Simulation summary

compound  symmetry  system  experiment  theory  remark  highest Γ-point phonon frequency [cm-1]
Al2 Ga4 N8 Sb1 Y1  I-4m2, tetragonal  -  -  PET-OMat-S (machine-learned potential)  without LO-TO splitting  665
Cl1 Rb1  Fm-3m, cubic  in the KCl lattice  Cl1 Rb1 (Fm-3m): highest zone-centre phonon 118 cm⁻¹ (film, far-infrared transmission)  DFT (PBEsol)  without LO-TO splitting  156
B1 Si3 Y5  P6_3/mcm, hexagonal  -  -  DFT (PBE)  without LO-TO splitting  387
Co2 Cu1 Mn1 Ni2 Pt2  P4/mmm, tetragonal  -  -  MACE-MPA-0 (machine-learned potential)  without LO-TO splitting  242
1T-HfSe2  P-3m1, trigonal  -  -  optB88-vdW  without LO-TO splitting  213
Ca1 O6 Pb1 Sn2  P4/mmm, tetragonal  -  -  MACE-MPA-0 (machine-learned potential)  without LO-TO splitting  752
Sr3NP  Pm-3m  -  -  DFT (PBEsol)  without LO-TO splitting  281
orthorhombic Ca2Si  Pnma, orthorhombic  -  -  DFT (PBEsol)  without LO-TO splitting  264
Bi1 Sb1 Se1 Te2  -  atomically thin sheet, uniaxial ΔL/L0 = +3.2% along the in-plane direction orthogonal to a shortest lattice vector  -  DFT (PBE)  without LO-TO splitting  168
ZrTiO4  Cmmm  -2.4% biaxial strain in the (100) plane  unstrained ZrTiO4 (zirconium titanate, Zr/Ti disordered, Pbcn): highest zone-centre phonon 790 cm⁻¹ (powder, Raman spectroscopy)  DFT (PBE)  without LO-TO splitting  808
C5 Si3  P-43m, cubic  -2.25% biaxial strain parallel to (001)  -  Tersoff (force field)  without LO-TO splitting  2115
Mo1 Nb2 S8 W1  Pmm2, orthorhombic  -  -  PBE+D3(BJ)  without LO-TO splitting  421
Al1 In1 N2  P4/mmm, tetragonal  -  -  MACE-MPA-0 (machine-learned potential)  without LO-TO splitting  596
HfN  P63/mmc  -  -  DFT (PBE)  without LO-TO splitting  640
Cl2 N2 Ti1 Zr1  Pmm2, orthorhombic  -  -  PBE+D3(BJ)  without LO-TO splitting  681
Cd1 Hg1 Se2  P-4m2, tetragonal  -4.5% biaxial strain parallel to (001)  -  DFT (PBEsol)  without LO-TO splitting  181